First-principles data

cubic TiS$_2$ in Fd-3m, No. 227; DFT (PBEsol); atomic volume 18.5 A^3/atom; vs measured: TiS2 (C2/m): volume = 39.12 Å³/atom (diffraction)
Mg4RuCu3 in P4/mmm; BEEF-vdW; atomic volume 15.9 A^3/atom
trigonal CaB$_2$O$_3$F$_2$ in P31m, No. 157; DD-RSH-CAM; computed bandgap 11.23 eV
rhombohedral MgInGaSiO$_6$ in R3, No. 146; AM05; directional harmonic mean hole mass ⟨1/m$_h$*⟩⁻¹ 1.766 m0
triclinic C$_7$H$_{16}$F$_3$NO$_3$S in P-1, No. 2; r²SCAN+rVV10 (remark: doubtful: the cell isn't fully relaxed); computed bandgap 6.65 eV
orthorhombic Mg-Zr-Pt-Ga compound MgZrPt$_4$Ga$_2$ in Amm2, No. 38, +2% (001) biaxial strain; PET-OMAD-S (machine-learned potential) (remark: doubtful: the cell isn't fully relaxed); E$_{strain}$ 7.273 meV per atom; average in-plane normal stress (+ tensile, − compressive) 4.152 GPa
orthorhombic Ni-Ag-Cu-Sn compound Ni$_2$AgCu$_6$Sn$_3$ in Imm2, No. 44, 10 GPa; r2SCAN meta-GGA; lattice parameter a 3.812 Å; length of lattice vector b 3.815 Å; c-axis lattice parameter 21.96 Å; crystal density 10.01 g/cm3; mean nearest-neighbour (NN) spacing 2.613 Å; minimum first-shell coordination distance d$_{min}$ of Ag 2.697 Å
triclinic C$_{14}$H$_8$Fe$_2$N$_6$O$_4$S$_4$ in P-1, No. 2, 6 GPa; SCAN; computed bandgap 1.50 eV
IrN2 in P21/c, +0.5% uniaxial strain along [010]; GLLB-SC; computed lowest direct bandgap 1.206 eV
tetragonal yttrium bismuth oxide Y$_2$BiO$_2$ in I4/mmm, No. 139; rMS-RPBEl; formation enthalpy -2.65 eV atom⁻¹
orthorhombic copper telluride Cu$_2$Te in Cmcm, No. 63; HSE06+D3(BJ); density of electronic states g(E) within roughly 0.2 eV on either side of the Fermi level 0.306 states/eV per atom
rhombohedral Ga$_3$Al$_4$P$_6$As in R3m, No. 160, +1.2% (0001) biaxial strain; r2SCAN meta-GGA; computed bandgap 1.54 eV
triclinic C$_6$H$_7$FO$_3$ in P1, No. 1, 2 GPa; rVV10; effective mass of electrons 2.10 m0
orthorhombic lithium tin lead oxide Li$_8$SnPbO$_8$ in Amm2, No. 38; HSE06 hybrid DFT; computed lowest direct bandgap 3.579 eV; directional harmonic mean hole mass ⟨1/m$_h$*⟩⁻¹ 1.593 m0
monoclinic magnesium cadmium zinc oxide Mg$_3$Cd$_2$Zn$_3$O$_8$ in Cm, No. 8, 3 GPa; DFT (PBEsol) (remark: doubtful); directional harmonic mean hole mass ⟨1/m$_h$*⟩⁻¹ 0.799 m0
PrScOS2 in P4/nmm; r2SCAN meta-GGA (remark: doubtful: the cell isn't fully relaxed); formation enthalpy -2.79 eV atom⁻¹
rhombohedral strontium gold oxide SrAuO$_2$ in R-3m, No. 166; HSE06 hybrid DFT; density of electronic states g(E) within roughly 0.2 eV on either side of the Fermi level 1.382 states/eV per atom; average v$_F$ 1.484 10⁵ m/s; elastic constant C$_{11}$ 39.84 GPa; elastic constant C$_{12}$ 71.20 GPa; elastic constant C$_{13}$ 52.55 GPa; elastic constant C$_{33}$ 137.6 GPa
hexagonal iron silicide Fe$_2$Si in P-62m, No. 189, 1.5 GPa; DFT (PBEsol); density of electronic states g(E) within roughly 0.2 eV on either side of the Fermi level 0.826 states/eV per atom; spin polarization around the Fermi energy -29.80 %; largest on-site spin moment 1.965 Bohr magnetons
triclinic C$_{34}$H$_{44}$ in P-1, No. 2, 0.5 GPa; rVV10 (remark: doubtful: the cell isn't fully relaxed); effective mass of electrons 3.89 m0
BaSrRhPb in R3m; LAK (remark: doubtful); average v$_F$ 3.196 10⁵ m/s
HgGaBr4 in P-1; PET-OMAD-S+D3(BJ) (machine-learned potential); Hill shear modulus 7.90 GPa; E$_{Hill}$ 20.17 GPa; Poisson's ratio ν$_H$ in the Hill approximation 0.277
inverse Heusler Fe$_2$CoSi; DFT-LDA; atomic volume 10.3 A^3/atom
Cu2MgCl4 in Aem2, at 0.5 GPa; DFT (PBEsol); effective mass of electrons 0.34 m0
rhombohedral Ca$_2$AuO$_2$Cl in R-3m, No. 166, -1% (0001) biaxial strain; DFT (PBEsol); E$_{strain}$ 1.650 meV per atom; average in-plane normal stress (+ tensile, − compressive) -1.276 GPa
orthorhombic cesium potassium antimonide CsKSb$_3$ in Fmmm, No. 69; TPSS; computed bandgap 0.00 eV
hexagonal Zr-Ag-In compound ZrAgIn in P-62m, No. 189; PET-MAD-S 1.6 (machine-learned potential); Hill shear modulus 34.09 GPa; E$_{Hill}$ 91.27 GPa; elastic constant C$_{11}$ 152.4 GPa; elastic constant C$_{12}$ 58.13 GPa; elastic constant C$_{13}$ 87.67 GPa; elastic constant C$_{33}$ 94.32 GPa
rhombohedral Mn$_3$TeO$_6$ in R-3, No. 148; TASK; reflectance (589 nm) 10.00 %; RI at 589 nm 1.925; absorption index k at 589 nm 0.018; RI at 193 nm 2.053; absorption index k at 193 nm 0.310
Cu2CaSiTe4 in I-42m; DFT-LDA; computed bandgap 0.88 eV
triclinic magnesium zinc mercury sulfide MgZn$_3$Hg$_2$S$_6$ in P1, No. 1; AM05; directional harmonic mean hole mass ⟨1/m$_h$*⟩⁻¹ 0.399 m0
CdLaCuAsP in Cm, on the lattice of MgLaCuAsP; HSE06 hybrid DFT; computed bandgap 0.64 eV
trigonal tantalum hafnium nitride TaHf$_7$N$_4$ in P3m1, No. 156, fixed TaNb$_7$N$_4$ cell; rev-vdW-DF2; density of electronic states g(E) within roughly 0.4 eV on either side of the Fermi level 0.546 states/eV per atom
orthorhombic lanthanum selenide LaSe$_5$ in Cmcm, No. 63; HSE06+D3(BJ); density of electronic states g(E) within roughly 0.4 eV on either side of the Fermi level 0.347 states/eV per atom